- CrN (space group I4/mmm), -2.4% (001) biaxial strain: r2SCAN meta-GGA D(E) averaged from about 0.4 eV below to about 0.4 eV above EF 0.225 states/eV per atom, largest local magnetic moment (spin contribution) 2.453 μ_B [experiment: unstrained CrN (orthorhombic antiferromagnetic, Pnma): ordered moment = 2.36 μB (for Cr, neutron diffraction)]
- AlGaY2O6 (space group R3), using the Sc2GaAlO6 cell parameters: HSE06 hybrid DFT theoretical energy band gap 6.34 eV
- InPd2Sb (space group Pmma), +2% (010) biaxial strain: DFT (PBEsol) D(E) averaged from about 0.2 eV below to about 0.2 eV above EF 0.503 states/eV per atom
- alpha-quartz SiO2 (space group P3_221): DFT (PBE) theoretical minimum direct band gap 6.104 eV [experiment: SiO2 (P42/mnm): optical gap = 8.75 eV (single crystal, 290 K, optical absorption threshold)]
- AlNi3Fe3Sb (space group Amm2), -0.75% (001) biaxial strain: DFT (PBEsol) theoretical energy band gap 0.00 eV
- HgMg2SeTe2 (space group I-4m2), +1.2% (001) biaxial strain: DFT (PBEsol) out-of-plane strain normal to (001) -1.975 %
- AlGa3In2As6 (space group Cm): GLLB-SC theoretical energy band gap 0.76 eV
- ordered Hf0.5Zr0.5O2 (space group P2_1/c): mBJ theoretical minimum direct band gap 4.803 eV
- ordered Ga0.5Al0.5As (space group P3m1): DFT (PBEsol) frequency of the lowest Γ-point optical mode (negative values denote imaginary frequencies) 61.87 1/cm
- ordered In0.5Ga0.5As (space group P3m1): DFT (PBE) E_f -0.26 eV/atom
- Hf2SiN4 (space group I-42d): DFT (PBE) electron effective mass 0.56 m_e
- TaRuBa2O6 (space group P4/mmm): DFT (PBE) D(E) averaged from about 0.2 eV below to about 0.2 eV above EF 0.290 states/eV per atom, degree of spin polarisation around EF -37.70 %, largest local magnetic moment (spin contribution) 0.766 μ_B
- ilmenite-type BiNaO3, [11-20], [1-100] shear strain component = +1.8%: rSCAN theoretical minimum direct band gap 1.675 eV
- BiCuTeCl2 (space group Cmcm): optB88-vdW atomic volume 26.7 A^3/atom
- ZnCd2S2Se (space group I-4m2), -0.5% (001) biaxial strain: DFT (PBEsol) a-axis length 4.030 angstrom, unit-cell edge length c 17.56 angstrom, density ρ 5.044 g/cm³, mean distance to the closest neighbouring atom 2.453 angstrom, d_min(Zn–first shell) 2.358 angstrom, longest Zn bond length in the first coordination shell 2.358 angstrom
- Ni2KSe2 (space group I4/mmm), +2.4% (001) biaxial strain: DFT (PBE) D(E) averaged from about 0.2 eV below to about 0.2 eV above EF 1.186 states/eV per atom, strain energy Es 3.860 meV per atom, average in-plane stress (tensile positive) 1.250 GPa
- Cd2Ge (space group Fm-3m): revTPSS D(E) averaged from about 0.2 eV below to about 0.2 eV above EF 0.232 states/eV per atom, mean magnitude of the group velocity on the Fermi surface 9.536 10⁵ m/s
- Se (space group R-3): DFT (PBE) (remark: doubtful: it includes the strain energy of another functional's geometry) relative total energy (P3221 phase taken as zero) 37.23 meV per atom
- Al2Mo (space group I4/mmm): MACE-MPA-0 (machine-learned potential) atomic volume 15.1 A^3/atom
- ordered Hg0.375Zn0.625S (space group Pm): PET-OMAD-S (machine-learned potential) E_f -0.57 eV/atom
- AgNa3O (space group Pm-3m), -0.8% (001) biaxial strain: DFT (PBEsol) frequency of the lowest Γ-point optical mode (negative values denote imaginary frequencies) 87.48 1/cm
- Cs2PNO6 (space group Pm), -1% biaxial strain in the (100) plane: PET-MAD-S 1.6 (machine-learned potential) (remark: doubtful: it relaxed to a cell whose proportions differ from the given one's by over 8%) atomic volume 21.4 A^3/atom
- rhombohedral Ni3S2: DFT (PBE) atomic volume 13.5 A^3/atom [experiment: volume = 13.50 Å³/atom (diffraction)]
- Ti2SrBaO6 (space group P4/mmm): r2SCAN meta-GGA electron effective mass 0.62 m_e
- rock-salt ZnO (space group Fm-3m), -2% biaxial strain in the (111) plane: DFT (PBE) static dielectric constant κ 25.8 [experiment: unstrained ZnO (P63mc): static permittivity = 9 (300 K, bulk material)]
- Ta2O5 (space group Cmmm): DFT (PBEsol) a-axis length 3.845 angstrom, b 13.02 angstrom, unit-cell edge length c 3.865 angstrom, density ρ 7.585 g/cm³, mean distance to the closest neighbouring atom 1.936 angstrom, d_min(Ta–first shell) 1.903 angstrom [experiment: Ta2O5 (phase not stated): density = 8.2 g/cm³ (given as specific gravity)]
- CdS (space group P6_3/mmc): DFT-LDA atomic volume 19.8 A^3/atom [experiment: CdS (F-43m): volume = 24.81 Å³/atom (diffraction)]
- SnZrSi2O8 (space group Immm): SevenNet-0 (machine-learned potential) atomic volume 10.4 A^3/atom
- PdPtSi2 (space group Pmn2_1), -0.8% (001) biaxial strain: DFT-LDA a-axis length 3.499 angstrom, b 5.497 angstrom, unit-cell edge length c 6.005 angstrom, density ρ 10.28 g/cm³, mean distance to the closest neighbouring atom 2.410 angstrom, d_min(Pt–first shell) 2.417 angstrom
- Fe2Mn (space group P-3m1), -1.5% (0001) biaxial strain: MACE-MPA-0 (machine-learned potential) strain energy Es 5.208 meV per atom, average in-plane stress (tensile positive) -5.194 GPa
- černýite (SnCdCu2S4): SevenNet-l3i5 (machine-learned potential) atomic volume 21.8 A^3/atom
- Co7Mo3Ti3 (space group R3m): r2SCAN meta-GGA a-axis length 4.702 angstrom, unit-cell edge length c 25.40 angstrom, density ρ 8.644 g/cm³, mean distance to the closest neighbouring atom 2.463 angstrom, d_min(Ti–first shell) 2.552 angstrom, longest Ti bond length in the first coordination shell 2.861 angstrom